Calculated properties

GeCN<sub>2</sub> [P6<sub>3</sub>/mmc] by SevenNet-l3i5 (machine-learned potential) => volume per atom 13.9 Å3/atom
zinc sulfide ZnS [P6<sub>3</sub>mc], uniaxial strain ε = +1.5% along [1-100] by PET-MAD-S 1.6 (machine-learned potential) => volume per atom 19.7 Å3/atom [experiment: unstrained ZnS (16-layer polytype, P63mc): volume 19.78 Å³/atom (diffraction)]
LiGeN [Pnma] by DFT-LDA => volume per atom 23.0 Å3/atom
Zn<sub>4</sub>SSePo<sub>2</sub> [I-42m] by r²SCAN => volume per atom 26.0 Å3/atom
Zr-Fe-Bi compound Zr<sub>6</sub>FeBi<sub>2</sub> [P-62m] by r2SCAN-L => volume per atom 22.2 Å3/atom
TaSn3SSe7 [P3m1] by rVV10 => volume per atom 25.6 Å3/atom
NbMoWSSe<sub>5</sub> [Cm], ε<sub>biax</sub> = +3.6% in the (001) plane by rev-vdW-DF2 => volume per atom 21.5 Å3/atom
chalcopyrite CuGaTe<sub>2</sub> [I-42d], uniaxial strain ε = -1.5% along [100] by GGA-PBEsol => volume per atom 26.7 Å3/atom
zirconium molybdenum selenide ZrMo<sub>2</sub>Se<sub>8</sub> [C2/m] by r2SCAN+D3(BJ) => volume per atom 25.4 Å3/atom
Pd3Pt2Ni3 [R3m], at 4 GPa by MACE-MPA-0 (machine-learned potential) => volume per atom 13.7 Å3/atom
ZnSiO3 [R32], -0.5% biaxial strain in the (0001) plane by SevenNet-l3i5 (machine-learned potential) => volume per atom 9.1 Å3/atom [experiment: unstrained ZnSiO3 (C2/c): volume 11.05 Å³/atom (diffraction)]
Na<sub>2</sub>ScSbSe<sub>4</sub> [P2/m] by GGA-PBEsol => volume per atom 24.0 Å3/atom
B<sub>7</sub>NP<sub>6</sub> [I-4m2], ε<sub>biax</sub> = +1.5% in the (001) plane by GGA-PBEsol => volume per atom 10.9 Å3/atom
C<sub>4</sub>H<sub>12</sub>F<sub>2</sub>CuN<sub>20</sub> [P4nc] by r2SCAN+D3(BJ) => volume per atom 8.9 Å3/atom
Nb-Co-Pt compound NbCo<sub>4</sub>Pt [F-43m], ε<sub>biax</sub> = +3% in the (001) plane by GGA-PBEsol => volume per atom 12.4 Å3/atom
magnesium copper zinc oxide MgCuZn<sub>2</sub>O<sub>4</sub> [I-42m], under 2 GPa by r²SCAN => volume per atom 11.6 Å3/atom
CdHgSSe [R3m] by GGA-PBEsol => volume per atom 26.9 Å3/atom
perovskite LaNiO<sub>3</sub> [R-3c], ε<sub>biax</sub> = +3% in the (0001) plane by r2SCAN+SOC => volume per atom 11.5 Å3/atom [experiment: unstrained LaNiO3 (R-3c): volume 11.25 Å³/atom (diffraction)]
magnesium silver aluminum telluride Mg<sub>2</sub>AgAlTe<sub>4</sub> [I-42m] by r²SCAN => volume per atom 32.2 Å3/atom
V-Cu compound V<sub>2</sub>Cu [P-3m1] by GGA-PBEsol => volume per atom 12.6 Å3/atom
Hg<sub>5</sub>Se<sub>4</sub>Te [P3m1] by GGA-PBEsol => volume per atom 30.2 Å3/atom
silver calcium germanide Ag<sub>2</sub>CaGe [Fm-3m] by r²SCAN => volume per atom 19.8 Å3/atom
strontium barium sulfide Sr<sub>4</sub>BaS<sub>5</sub> [I4/mmm] by MS2 => volume per atom 28.7 Å3/atom
Mo-Cu-Ag-Al compound Mo<sub>10</sub>CuAgAl<sub>4</sub> [I-42m] by SevenNet-0 (machine-learned potential) => volume per atom 15.5 Å3/atom